MnFeCoNi [Pmm2], (001) in-plane biaxial strain of +1.6%, no out-of-plane cell relaxation by MEAM (force field) → energy difference ΔE with respect to the unstrained lattice 7.294 meV/atom, half-trace of the in-plane stress tensor (compression negative) 6.098 GPa
orthorhombic CaTiO3 [Pnma], +2% biaxial strain in the (001) plane by r2SCAN → atomic volume 11.5 Å³/atom; vs observed: unstrained CaTiO3 (Pnma): volume 11.18 Å³/atom (diffraction)
InCu3O2 [Pmma] by PBE → atomic volume 16.1 Å³/atom
Sr3HfZr2O9 [P4/mmm] by rev-vdW-DF2 (remark: doubtful) → hole eff. mass (directional harmonic avg.) 1.217 m_0
Zr3Si4C3Ge4 [R3m] by rVV10 → enthalpy of formation 0.20 eV/atom
rock-salt indium nitride by LDA → GH 110.7 GPa, Hill Young's modulus EH 279.4 GPa, elastic constant C11 310.6 GPa, elastic constant C12 137.3 GPa, elastic constant C44 130.5 GPa
TaW2Mo [P2/m], under uniaxial strain of +2% in the [010] direction by SevenNet-0 (machine-learned potential) → energy difference ΔE with respect to the unstrained lattice 2.882 meV/atom, σ (uniaxial, tension positive) 2.852 GPa
Hg2ZnTe3 [Imm2], under uniaxial strain of +3% in the [010] direction, other dimensions fixed by Stillinger-Weber (force field) → energy difference ΔE with respect to the unstrained lattice 5.983 meV/atom, σ (uniaxial, tension positive) 2.012 GPa
Bi2RuFeO6 [R3], (0001) in-plane biaxial strain of +2%, no out-of-plane cell relaxation by r2SCAN (remark: doubtful: the average over energy may be far from the value at the Fermi level itself, and can even change the other way) → mean density of states in a window of roughly ±0.2 eV centred on EF 0.372 states/eV per atom
Al5NP4 [Imm2], under uniaxial strain of -0.8% in the [010] direction by PBE → lattice constant a 3.728 Å, cell length b 18.71 Å, c lattice constant 5.243 Å, D_calc 2.477 g cm⁻³, average nearest-neighbour interatomic distance 2.196 Å, shortest bond length from N to its first coordination sphere 1.930 Å
ordered In0.5Ga0.5S [R3m] by PBE+D3 → atomic volume 24.1 Å³/atom
GdMo2Os4Fe6 [Immm] by PBE+U → total magnetic moment per atom 0.49 μB/atom